Compound  Space group  Case  Theory  Calculated band-gap energy [eV]  measured
rhombohedral Sc3In3ZrSe8  R-3m  -  optB88-vdW  0.00  -
zinc-blende GaN  -  -  PBE0  3.67  band gap 3.23 eV (zincblende, direct, modulated photoreflectance)
cubic GeF4  I-43m  pressure: 4 GPa  DD-RSH-CAM  12.93  -
rhombohedral Ta2Ti2C3  R3m  -  PBEsol+DMFT  0.00  -
tetragonal NaLaSnO4  P4/nmm  -  HSE06  3.82  -
chalcopyrite BeGeN2  -  -  HSE06  4.47  BeGeN2 (Pmc21): band gap 4.9 eV (powder, diffuse reflectance)
cubic TiAuGa  F-43m  -  GW (G₀W₀@r2SCAN)  0.79  -
SiSn  P-6m2  -0.8% biaxial strain in the (0001) plane  r2SCAN  0.37  -
Ba2LuTaO6  Fm-3m  -  r2SCAN  3.97  -
tetragonal LaNi2P2  I4/mmm  -  HSE06  0.00  band gap 0 eV (a metal, no gap)
tetragonal ordered Zn2Se0.5S0.5Po  I-4  +3% uniaxial strain parallel to [110]  HSE06  1.14  -
RbBa2TaO5  Immm  -0.8% biaxial strain in the (010) plane  GW (G₀W₀@HSE06)  5.17  -
hexagonal Ca2PtAuP2  P-6m2  under biaxial strain of +4.5% in the (001) plane  PBEsol  0.00  -
monoclinic NiAg2Cu3  P2/m  -  HSE06  0.00  -
FeAs2  Pnnm  -  HSE06  1.30  band gap 0.22 eV (marcasite/loellingite type, thermal gap, from slope Eg/2kT, intrinsic above 170 K, resistivity vs temperature)
Rh2Cu  I4/mmm  -  LDA  0.00  -
rhombohedral SrCaZrPbO6  R3  -0.8% uniaxial strain parallel to [1-100]  evGW0@PBEsol  3.88  -
monoclinic CdBeSSe  Cm  -  PBEsol+D3(BJ)  1.31  -
trigonal WNb2S2Se4  P3m1  -  PBEsol  0.00  -
tetragonal PdCuBiO  P4/nmm  -  PBEsol  0.00  -
tetragonal Ti2ZnPb  P4/mmm  -  MS-B86bl  0.00  -
monoclinic Sr2Ca4TeSe5  C2  sheared by +1.12% between the [100] and [010] axes  GW (G₀W₀@r2SCAN)  3.64  -
beta-SeO2  -  under biaxial strain of -0.8% in the (001) plane  rVV10  3.42  -
rhombohedral ordered Ga0.5Al0.5BN2  R3m  pressure: 9 GPa  LAK  3.63  -